crystal, space group, system, experimental value, method, remark, result
BaYB12, Fm-3m, "K substituting for Ba, 1 in 4", -, PET-OMAD-S (machine-learned potential), -, substitution energy 1.64 eV
trigonal La3NiAl5, P31m, "neutral vacant aluminum site (6-fold site), 27-atom cell, from the pure elements", -, DFT-PBEsol, -, defect formation energy 1.88 eV
Heusler ScNi2Ga, -, "hafnium substitutional on scandium, 1 in 8", -, DFT (LDA), -, density of states within about 0.4 eV of the Fermi level 0.650 states/eV per atom
(11-20)-oriented rhombohedral BaMgAuZn surface, R3m, 7.0 Å film, -, HSE12s+SOC, doubtful: it includes the strain energy of another functional's geometry, surface energy 0.65 J/m²
triclinic ZrIn7S8, P1, middle pair, -, DFT-HSE06, doubtful: it includes the strain energy of another functional's geometry, interaction energy of the pair (negative for attraction) -1.411 eV
hexagonal CsCaCO3F, P-62m, "boron substitutional on carbon (site 2 of 2), 1 in 6", -, DFT-HSE06, doubtful: it includes the strain energy of another functional's geometry, substitution energy 0.27 eV
hexagonal CaPtAs, P-6m2, -, -, LAK, doubtful, density of states within about 0.4 eV of the Fermi level 0.386 states/eV per atom
NbVCrCo, I4/mmm, -, -, DFT (LDA), -, density of states within about 0.4 eV of the Fermi level 1.175 states/eV per atom; largest spin moment on one atom 0.000 μB
trigonal Ti4Si2CN, P-3m1, "germanium substitutional on silicon, 1 in 8", -, r²SCAN+D3(BJ), -, density of states within about 0.4 eV of the Fermi level 0.390 states/eV per atom
monoclinic Mg4SnSiO8, C2/m, "neutral silicon self-interstitial, 28-atom cell, from the pure elements", -, DFT (LDA), doubtful: it includes the strain energy of another functional's geometry, defect formation energy 3.66 eV
KRuO3, R-3m, "(10-11) surface, 8.9 Å film", -, DFT-PBEsol, -, surface energy 0.48 J/m²
orthorhombic LaPdAgAl2, Cmme, -, -, r²SCAN+SOC, -, density of states within about 0.4 eV of the Fermi level 0.620 states/eV per atom
trigonal Hf3SSeTe4, P3m1, "neutral vacant tellurium site (site 3 of 4), 36-atom cell", -, rev-vdW-DF2, -, density of states within about 0.4 eV of the Fermi level 0.308 states/eV per atom
Na2Li2HfO4, C2/m, -, -, DFT-r2SCAN, -, energy of formation -2.61 eV per atom
bct Sn, I4/mmm, -, volume 29.51 Å³/atom (diffraction), DFT-r2SCAN, -, volume 27.2 Å³ per atom
orthorhombic Ti2AgAu3, Imma, -, -, OFR2, doubtful: it includes the strain energy of another functional's geometry, energy of mixing from TiAg2 and TiAu2 in the P4/nmm structure -54.28 meV/atom